| compound | symmetry | case | method | result | experimental value |
|---|---|---|---|---|---|
| CsCuS2 | Cmcm | spin-paired calculation | r²SCAN | calculated band-gap energy 0.87 eV | - |
| Li2OsNbO6 | R-3 | - | r²SCAN | calculated band-gap energy 1.34 eV | - |
| garnet-type Na3Li3Cr2F12 | - | - | r2SCAN+U | heat of formation -3.13 eV/atom | - |
| Li2MgPb | Fm-3m | - | r2SCAN+rVV10 | rigidity modulus 22 GPa; E-modulus 54.3 GPa | - |
| CdGa4Sb4Te | Imm2 | start: HSE06 | GW (G₀W₀@HSE06) | calculated band-gap energy 0.99 eV | CdGa4Sb4Te (alloy, F-43m): band gap = 0.8 eV (300 K, handbook value) |
| Nb4O9I2 | C2/m | - | r2SCAN+rVV10 | heat of formation -2.53 eV/atom | - |
| CaRu4B4 | P4_2/n | - | r²SCAN | density 7.30 g/cm3; cohesive energy 6.19 eV/atom; electronic density of states at the Fermi level N(E_F) 0.81 per eV per atom | - |
| lithium cobalt orthosilicate (Li2CoSiO4) | I-42m | double counting: following, kelvin: 600 | PBEsol+DMFT at 600 K, paramagnetic | DMFT band gap in the paramagnetic phase 4.9 eV; largest long-time local moment (z component, paramagnetic DMFT) 2.9 Bohr magnetons; largest instantaneous local magnetic moment along one axis from DMFT 2.89 Bohr magnetons | - |
| CuCl2 | C2/c | - | r²SCAN | highest magnetic moment on any atom 0.58 Bohr magnetons; magnetization 0.00 T; FM stabilisation energy against the most favourable competing order -1 meV per magnetic atom | CuCl2 (C2/m): ordered moment = 0.5 μB (for Cu, at 2 K, by neutron diffraction, on a powder) |
| Y4Ir3 | I-43d | - | GGA-PBE | net spin moment 0.00 Bohr magnetons per atom | - |
| beta-manganese(IV) oxide | P4_2/mnm | - | r²SCAN | transport spin polarization for the optimal current direction 0.0 %; max. AM spin splitting 0.00 eV; avg. altermagnetic splitting ΔE_avg 0.000 eV; stabilization energy of the best altermagnetic state over the best non-altermagnetic state -2.4 meV per magnetic atom | - |
| AgSbCl6 | R-3 | - | GGA-PBE | atomic volume 27.9 Å³ per atom | - |
| LiPbF3 | Cmcm | - | HSE | calculated band-gap energy 5.27 eV | - |
| Rb2O9 | C2 | - | r²SCAN | density 2.67 g/cm3; E_hull (compound itself excluded from the hull) 185 meV atom⁻¹; cohesive energy 2.80 eV/atom | - |
| Mn2Rh3TiTe3 | Imm2 | - | r2SCAN+rVV10 | density 8.15 g/cm3; E_hull (compound itself excluded from the hull) 10 meV atom⁻¹; cohesive energy 4.70 eV/atom; electronic density of states at the Fermi level N(E_F) 0.24 per eV per atom | - |
| lithium metaborate (LiBO2) | R-3m | - | HSE | net spin moment 0.00 Bohr magnetons per atom | - |
| Sr2Bi2Ti2OF2 | I4/mmm | - | PBEsol+DMFT at 600 K, paramagnetic | m*/m_DFT from DMFT 1.4; DMFT-calculated electronic heat capacity coefficient per f.u. 14.6 mJ/(mol K²); largest instantaneous local magnetic moment along one axis from DMFT 1.52 Bohr magnetons; largest long-time local moment (z component, paramagnetic DMFT) 0.3 Bohr magnetons; paramagnetic DMFT band gap 0.0 eV | - |
| Sc2MnCo4Al | P4/mmm | - | r²SCAN | atomic volume 13.5 Å³ per atom | - |
| Cs3VSe4 | Pnma | - | r2SCAN+rVV10 | atomic volume 37.0 Å³ per atom | - |
| tellurium(IV) oxide (TeO2) | P-42_1m | - | r2SCAN+rVV10 | net spin moment 0.00 Bohr magnetons per atom | - |
| KAu2Sb | P4/nmm | - | r2SCAN+rVV10 | net spin moment 0.00 Bohr magnetons per atom | - |
| KCu(CO3)F | Pmc2_1 | - | r²SCAN | highest magnetic moment on any atom 0.65 Bohr magnetons; magnetization 0.00 T; FM stabilisation energy against the most favourable competing order -64 meV per magnetic atom | - |
| RaNiO3 | P6_3/mmc | - | r²SCAN | heat of formation -1.90 eV/atom | - |
| Cs7Fe4As4Br5 | P4/mmm | - | r²SCAN | net spin moment 0.00 Bohr magnetons per atom | - |